{"formula": "tetragonal Sr₂FeO₂Cl₂", "sg": "I4/mmm, No. 139", "xc": "PBEsol+SOC", "density of states within about 0.2 eV of the Fermi level [states/eV per atom]": 0.272, "largest spin moment on one atom [μB]": 3.149, "largest orbital moment on one atom, in size [μB]": 0.049}
{"formula": "InGa3P4", "sg": "Pm", "xc": "DFT (PBEsol)", "remark": "doubtful", "mean electronic relative permittivity": 10.60, "long-wavelength refractive index (mean over directions)": 3.256}
{"formula": "tetragonal In₄BiSb₃", "sg": "I4mm, No. 107", "xc": "rVV10", "density of states within about 0.2 eV of the Fermi level [states/eV per atom]": 0.329}
{"formula": "tetragonal GaAl₂P₂Sb", "sg": "I4̄m2, No. 119", "xc": "DFT (PBEsol)", "remark": "doubtful", "mean electronic relative permittivity": 10.96, "mean lattice thermal conductivity at 300 K [W/(m K)]": 22.89, "lattice thermal conductivity across the c axis at 300 K [W/(m K)]": 26.61, "mean lattice thermal conductivity at 300 K with a single isotope of each element [W/(m K)]": 23.45, "long-wavelength refractive index (mean over directions)": 3.311}
{"formula": "monoclinic AgBiO₂", "sg": "C2/m, No. 12", "xc": "hybrid DFT (HSE06)", "volume [Å³/atom]": 19.1}
{"formula": "Sr2CuO3", "sg": "Immm", "case": "-1% biaxial strain in the (010) plane", "xc": "hybrid DFT (HSE06)", "volume [Å³/atom]": 14.3, "measured": "unstrained Sr2CuO3 (Immm): volume = 14.54 Å³/atom (diffraction)"}
{"formula": "rhombohedral AgZn₂Ga", "sg": "R3m, No. 160", "xc": "SOGGA", "volume [Å³/atom]": 15.3}
{"formula": "tetragonal NbGe₂", "sg": "I4/mmm, No. 139", "xc": "PET-OMAD-S (machine-learned potential)", "volume [Å³/atom]": 16.0}
{"formula": "orthorhombic RbHgAuS₂", "sg": "Cmme, No. 67", "xc": "DFT (r2SCAN)", "volume [Å³/atom]": 28.0}
{"formula": "In2AgSn2", "sg": "P-3m1", "xc": "hybrid DFT (HSE06)", "computed band gap [eV]": 0.00}
{"formula": "monoclinic Ag₃AlGa₂O₆", "sg": "C2/m, No. 12", "xc": "DFT (r2SCAN)", "lowest optical phonon at the zone centre (negative if imaginary) [cm⁻¹]": 84.20, "mean electronic relative permittivity": 5.476, "long-wavelength refractive index (mean over directions)": 2.340}
{"formula": "orthorhombic RuAu", "sg": "Fddd, No. 70", "xc": "hybrid DFT (HSE06)", "volume [Å³/atom]": 15.1}
{"formula": "orthorhombic Rb₂K₃AuO₂Te", "sg": "Pmm2, No. 25", "xc": "DFT (r2SCAN)", "density [g/cm³]": 3.783, "mean distance to the nearest neighbour [Å]": 2.592, "lattice constant a [Å]": 5.387, "lattice constant b [Å]": 5.537, "lattice constant c [Å]": 9.489, "mean distance from the Au site to its 2 nearest neighbours [Å]": 2.002}
{"formula": "hexagonal MoTaC₂", "sg": "P6₃/mmc, No. 194", "xc": "rev-vdW-DF2", "volume [Å³/atom]": 11.0}
{"formula": "rhombohedral K₂TlAsCl₆", "sg": "R3, No. 146", "case": "+1.6% isotropic strain within the (112̄0) plane", "xc": "DFT (PBEsol)", "lowest optical phonon at the zone centre (negative if imaginary) [cm⁻¹]": 44.00}
{"formula": "rhombohedral SiGe₃", "sg": "R3m, No. 160", "case": "-1.5% isotropic strain within the (0001) plane", "xc": "r2SCAN+rVV10", "volume [Å³/atom]": 21.3}
{"formula": "cubic Ba₃InO", "sg": "Pm3̄m, No. 221", "xc": "HSE12s+SOC", "density of states within about 0.2 eV of the Fermi level [states/eV per atom]": 0.875}
{"formula": "rhombohedral AuGaS₂", "sg": "R3̄m, No. 166", "xc": "DFT-LDA", "hole mass (harmonic mean over directions) [m_e]": 0.520, "shear modulus (Hill average) [GPa]": 23.77, "Young's modulus (Hill average) [GPa]": 65.55, "elastic constant C11 [GPa]": 109.7, "elastic constant C12 [GPa]": 46.67}
{"formula": "hexagonal GeO", "sg": "P6₃mc, No. 186", "xc": "vdW-DF2", "remark": "without LO-TO splitting", "highest zone-center phonon frequency [cm-1]": 568}
{"formula": "trigonal BaPb₂N₂", "sg": "P3̄m1, No. 164", "xc": "BEEF-vdW", "volume [Å³/atom]": 23.5}
{"formula": "MgTe", "sg": "R-3m", "case": "+1% uniaxial strain along [11-20]", "xc": "vdW-DF", "remark": "without LO-TO splitting", "highest zone-center phonon frequency [cm-1]": 241}
{"formula": "rhombohedral Bi₂S₂Se", "sg": "R3̄m, No. 166", "xc": "PET-OMat-S+D3(BJ) (machine-learned potential)", "bulk modulus [GPa]": 37}
{"formula": "TiCuAl", "sg": "Immm", "xc": "hybrid DFT (HSE06)", "computed band gap [eV]": 0.00}
{"formula": "cubic NbPt₃", "sg": "Pm3̄m, No. 221", "case": "+1% biaxial (001) strain at constant perpendicular cell length", "xc": "BEEF-vdW", "lowest optical phonon at the zone centre (negative if imaginary) [cm⁻¹]": 90.27}
{"formula": "rhombohedral AlGaN₂", "sg": "R3m, No. 160", "case": "+1.6% biaxial (0001) strain at constant perpendicular cell length", "xc": "DFT-LDA", "computed smallest direct gap [eV]": 2.583}
{"formula": "hexagonal LaPtP", "sg": "P6₃/mmc, No. 194", "case": "constrained to the LaPtAs lattice", "xc": "hybrid DFT (HSE06)", "computed band gap [eV]": 0.00}
{"formula": "NaBaAgGeSe4", "sg": "I-4", "xc": "TM", "remark": "doubtful: it includes the strain energy of another functional's geometry", "formation energy [eV/atom]": -0.94}
{"formula": "CuAu-type InGaAs₂", "xc": "hybrid DFT (HSE06)", "computed band gap [eV]": 0.67, "measured": "Ga0.5In0.5As (alloy, F-43m): band gap = 0.72 eV (polycrystal, 300 K, direct, n = 5e16 to 2.5e18 cm-3, photoconductivity)"}
{"formula": "orthorhombic Ta₅NbC₂N₄", "sg": "Amm2, No. 38", "xc": "DFT (PBEsol)", "lowest optical phonon at the zone centre (negative if imaginary) [cm⁻¹]": 137.0, "electron-phonon coupling constant λ": 0.343, "electrons' mean free path at 300 K [nm]": 8.533}
{"formula": "NaLaRuH6", "sg": "F-43m", "xc": "DFT (PBEsol)", "hole mass (harmonic mean over directions) [m_e]": 2.798, "shear modulus (Hill average) [GPa]": 36.13, "Young's modulus (Hill average) [GPa]": 90.90, "elastic constant C11 [GPa]": 114.4, "elastic constant C12 [GPa]": 36.70}
{"formula": "orthorhombic Sr₂GeO₄", "sg": "Ama2, No. 40", "case": "-3% isotropic strain within the (010) plane", "xc": "DFT (r2SCAN)", "remark": "without LO-TO splitting", "highest zone-center phonon frequency [cm-1]": 775}
{"formula": "tetragonal KCoO₂", "sg": "P4/nmm, No. 129", "xc": "LDA+U", "remark": "not the ground state", "net magnetic moment [μB/atom]": 1.00}